r2SCAN+rVV10 predicts that BiAlSe3 (Ama2) has a single-layer ionisation potential of 6.09 eV, an electron affinity E$_{EA}$ of the free-standing monolayer of 3.94 eV, a layer thickness between outermost atomic planes of 8.06 Å, a repeat distance per layer in the bulk of 11.13 Å and a minimum interatomic separation between neighbouring layers of 3.71 Å.
r²SCAN predicts that the (001) surface of TaFeGe (Pnma) (ending in Fe over Ge) has a magnetization integrated within the sphere around each topmost Fe atom of 2.90 μB.
r²SCAN gives a random alloy of Ga0.625Mo0.375P (F-43m) (remark: The cell didn't keep the structure that is given, since its atoms lie 0.36 Å (rms) from their sites, so its values are those of a distorted form) an average sphere-integrated spin moment magnitude per Mo atom of 0.48 μB.
r2SCAN with HSE06 band edges predicts that Sc on the Ca site in CaAgScS$_{3}$ (P2$_{1}$/m) has a (+1/0) level relative to the valence band maximum of 1.54 eV and a (+1/0) level's depth below the conduction band minimum of 0.02 eV.
HSE predicts that the NaCuF$_{3}$ (010) surface (P2$_{1}$/c) (outermost layer F, subsurface F and Na, from the bulk band edges) has an EA of 3.85 eV.
r2SCAN+rVV10 with HSE06 band edges predicts that a S-site vacancy in SrSbS$_{2}$F (P-1) (site 2i at 0.22 0.96 0.19, in the growth that favours it most) (remark: further charges may be stable) has a defect formation energy of the +2 charge state for E$_{F}$ at the valence band edge of -1.25 eV, a defect formation energy of the +1 charge state for E$_{F}$ at the valence band edge of 0.06 eV and a defect formation energy of the 0 charge state for E$_{F}$ at the valence band edge of 1.46 eV.
r2SCAN+rVV10 predicts that the Sr$_{4}$Te$_{3}$S (010) surface (P2/c) (outermost layer Sr$_{2}$TeS, subsurface 2 Sr, from the bulk band edges) has an EA of 2.34 eV.
HSE predicts that an O self-interstitial in C$_{3}$H$_{3}$InO$_{6}$ (P6$_{3}$) has a (+1/0) level relative to the valence band maximum of 0.91 eV, a (+1/0) level's depth below the conduction band minimum of 5.89 eV, a (0/-1) level relative to the valence band maximum of 3.21 eV, a (0/-1) level's depth below the conduction band minimum of 3.59 eV, a (-1/-2) level relative to the valence band maximum of 4.21 eV and a (-1/-2) level's depth below the conduction band minimum of 2.59 eV.
As measured, Zn2TiO4 (P4322) has a volume of 10.81 Å³/atom (diffraction). r²SCAN predicts that Zn2TiO4 (P4322) has a mean atomic volume of 10.8 Å^3/atom.
r²SCAN predicts that the Ba$_{2}$Mn$_{3}$Sb$_{2}$O$_{2}$ (101) surface (I4/mmm) (outermost layer MnO, subsurface Sb) has a work function Φ of 3.38 eV.
r2SCAN+rVV10 gives La3CuSnSe7 (No. 173) a formation energy from the elements of -1.65 eV atom⁻¹.
r²SCAN predicts that the MgNb$_{2}$O$_{4}$ (110) surface (Pbcm) (outermost layer Nb$_{2}$O, subsurface 3 O) has a work function Φ of 3.69 eV.
r2SCAN+rVV10 gives the Ba$_{2}$Ca$_{2}$BiSbS (112) surface (I4mm) (outermost layer half a plane of S, subsurface Bi and, on the other side, outermost layer half a plane of S, subsurface Sb) a γ$_{avg}$ of 0.74 J m-2 and a half the trace of the mean surface stress tensor (tensile positive) of 0.3 N/m.
r²SCAN gives a complex of Si replacing Ge and a Ge-site vacancy in alpha-quartz GeO$_{2}$ (remark: Si_Ge–v_Ge(-4) may not be converged; Si_Ge–v_Ge can rearrange into a lower defect) a metastable (-3/-4) level relative to the valence band maximum of 3.42 eV.
r2SCAN with HSE06 band edges gives O replacing Sb in half-Heusler DyPtSb a number of unpaired electrons in the 0 charge state of 1 and a number of unpaired electrons in the -1 charge state of 0.00.
r²SCAN gives the ErZn$_{2}$ (001) surface (Imma) (outermost layer 2 Zn, subsurface Er) an azimuthally averaged tensile surface stress of 0.2 N/m.
r2SCAN+rVV10 gives LaI$_{2}$Br (Cmcm) a formation energy from the elements of -1.94 eV atom⁻¹.
r2SCAN with HSE06 band edges predicts that Li on Be's site in K2Na4Be2O5 (P42/mnm) (remark: further charges may be stable) has a (0/-1) level relative to the valence band maximum of 1.83 eV and a (0/-1) level's depth below the conduction band minimum of 2.31 eV.
HSE predicts that Mg replacing Al in α-spodumene (LiAlSi$_{2}$O$_{6}$) (remark: further charges may be stable) has a (0/-1) level relative to the valence band maximum of 0.92 eV and a (0/-1) level's depth below the conduction band minimum of 6.62 eV.
HSE gives a Ga self-interstitial in Sr$_{3}$GaN$_{3}$ (P6$_{3}$/m) (remark: further charges may be stable) a (+3/+1) level relative to the valence band maximum of 0.30 eV, a (+3/+1) level's depth below the conduction band minimum of 1.12 eV, a (+1/0) level relative to the valence band maximum of 1.41 eV and a (+1/0) level's depth below the conduction band minimum of 0.02 eV.
r²SCAN gives the Cr$_{3}$B$_{2}$ (100) surface (P4/mbm) (outermost layer half a plane of Cr, subsurface B) a work function Φ of 4.48 eV.
HSE gives a complex of B replacing Si and a Si-site vacancy in zinc blende SiGe (an ordered alloy) (remark: B_Si–v_Si(+1) can rearrange into a lower defect; B_Si–v_Si can rearrange into a lower defect; B_Si(-1) can rearrange into a lower defect) a binding energy E$_{b}$ (p-type limit, E$_{F}$ = E$_{v}$, positive = bound) of 0.60 eV.
r²SCAN predicts that the MoSb$_{2}$S (001) surface (C2/m) (outermost layer Sb, subsurface Sb and Mo) has an azimuthally averaged tensile surface stress of 0.3 N/m.
r²SCAN predicts that the Ti$_{3}$Cu$_{4}$ (001) surface (I4/mmm) (outermost layer Cu, subsurface Ti) has a work function Φ of 4.67 eV.